Simulation summary

* Zn4HfSnO8 in #10, nitrogen substitutional on oxygen (N_O) (next to 2 Sn and 2 Zn), on 1 of 16 sublattice sites: GGA-PBEsol net spin magnetization integrated over the cell 1 μB, largest atomic spin magnetic moment 0.377 μB
* rutile MoO2 in P42/mnm: GGA-PBEsol volume 11.2 Å3/atom [experiment: volume 11.02 Å³/atom (diffraction)]
* YCuSi in P4/nmm, In substituting for Si, 1 in 8: r2SCAN+rVV10+SOC energy of substitution 0.98 eV
* Pt3Ag in #187, neutral platinum vacancy defect (Vac_Pt) (next to 3 Ag and 9 Pt), 36 atoms/cell: HSE near-Fermi-level density of states (DOS, window half-width ≈ 0.4 eV) 0.708 states/eV per atom
* PuNTe in #129: rVV10+SOC near-Fermi-level density of states (DOS, window half-width ≈ 0.4 eV) 1.426 states/eV per atom, largest atomic spin magnetic moment 3.688 μB, max. abs. orbital moment on a single atom 1.616 μB
* Mg6Ag5Sn in #71, arsenic substitutional on tin (As_Sn), on 1 of 4 sublattice sites: r²SCAN mean distance between the dopant and its 14 nearest neighbours 3.106 Å, volumetric strain based on volume per atom -0.796 %
* Sn2Ge3SeTe4 in R3m, (11-20) surface, 4.3 Å film: rev-vdW-DF2 (remark: doubtful: it includes the strain energy of another functional's geometry) E_surf 0.36 J/m2
* WMoS2Se2 in #26, 2D form, 2-layer: HSE06+D3(BJ) valence band maximum below the vacuum level 5.62 eV
* MgRh3In2 in #164, (10-10) surface plane, film thickness 3.9 Å: HSE (remark: doubtful: it includes the strain energy of another functional's geometry) E_surf 1.88 J/m2
* Rb2SrCdAs2 in #115: r²SCAN unit-cell parameter a 4.959 Å, c 8.211 Å
* Ge2Sb4S3Te5 in #8, copper substitutional on germanium (Cu_Ge) (site 2 of 2), on 1 of 6 sublattice sites: r2SCAN+rVV10 calculated E_LUMO − E_HOMO 0.000 eV
* Co2Ni7 in #162, (11-20) surface plane, film thickness 8.5 Å: GGA-PBEsol calculated band gap 0.00 eV
* Cs3RbK2Sb2 in #156, (11-20) surface plane, film thickness 12.3 Å: r²SCAN E_vac − E_CBM 1.93 eV
* GeBi4Te7 in #164, phosphorus substitutional on tellurium (P_Te) (site 3 of 4), on 1 of 21 sublattice sites: r2SCAN+rVV10 energy of substitution 1.42 eV
* Y2Ni6B in #225, (111) surface plane, film thickness 17.8 Å: r²SCAN mean nearest-neighbour (NN) spacing 2.166 Å, film thickness t from the outermost nuclear positions 16.21 Å, smallest interatomic separation 1.970 Å
* ScHfCoZn in P4mm, (110) surface, 6.7 Å film: GGA-PBEsol E_surf 1.69 J/m2